Calculated properties

r²SCAN predicts that the (01-11) surface plane of Ba24IrSb7(BO3)8 in P-3m1 (remark: may be polar) has a surface energy per unit area of 0.72 J/m2. r²SCAN gives the (01-12) surface plane of Hf2W3Al in R-3m a surface energy per unit area of 2.65 J/m2. r²SCAN gives CuPS in Pbcn a total magnetic moment per atom of 0.00 μ_B/atom. r²SCAN gives Ni24Zn8N7 in Pm-3m a rigidity modulus of 67 GPa and a Young's modulus (Y) of 183 GPa. derived from HSE06, and from the study of self-trapping (r²SCAN, with the carrier's self-interaction removed) predicts that Rb4Ba4TiNb2WO15(O2) in P1 has a calculated energy gap minus the level depth of the self-trapped hole polaron of 2.29 eV. r²SCAN predicts that Zr2OsPd2Hg2 in I4/mmm has a volume of 18.6 A^3/atom. DD-RSH-CAM with spin-orbit coupling gives SnF3 in R-3 a calculated electronic band gap of 6.65 eV. HSE06 gives FeIn31O48 in R-3 a calculated electronic band gap of 2.45 eV. HSE06 predicts that BaNb2O6 in P-31m has a calculated Eg (direct) of 5.19 eV and a calculated Eg^SOC of 4.93 eV. Measurements on BaNb2O6 (C2221) find a band gap of 3.84 eV (powder, diffuse reflectance) and a band gap of 3.77 eV (powder, diffuse reflectance). r²SCAN+rVV10 predicts that GdAg16Hg7GaGe7Te16Se16 in P2 has a crystal density of 6.53 g/cm^3, an E_compound − E_competing phases of 62 meV atom⁻¹ and a crystal binding energy relative to isolated atoms of 2.94 eV/atom. band alignment (HSE06, as a correction to r²SCAN+rVV10) gives the (0001) surface plane of WMo2Se2S12 in P312 (against: water) an energy difference EC − E(H⁺/H₂) at pH 7 (HSE06, vacuum scale) of 0.20 eV, a HSE06 driving force for water oxidation at pH 7 of 0.87 eV and a HSE06 limiting driving force for water splitting at pH 7 on the most stable surface of 0.20 eV. r²SCAN+U gives KAg23YNi7F48 in P-1 a largest atomic magnetic moment of 1.70 μB, a μ0M of 0.07 T and a min(E_non-FM) − EFM of -43.4 meV per magnetic atom. r²SCAN predicts that BiIn3O6 in Ia-3 has a calculated electronic band gap of 1.89 eV. r²SCAN predicts that Hf3SnO8 in Pmmm has a crystal density of 8.69 g/cm^3, an E_compound − E_competing phases of 33 meV atom⁻¹ and a crystal binding energy relative to isolated atoms of 7.04 eV/atom. GGA-PBEsol gives TiTa5Re10N24 in C2/m a total magnetic moment per atom of 0.00 μ_B/atom. r²SCAN gives the (0001) surface plane of CaZnGe in P63/mmc (remark: on (0001), with the saddle 0.21 eV below the gas) a dissociative adsorption barrier of gas-phase NH3 (r2SCAN) of 0.00 eV.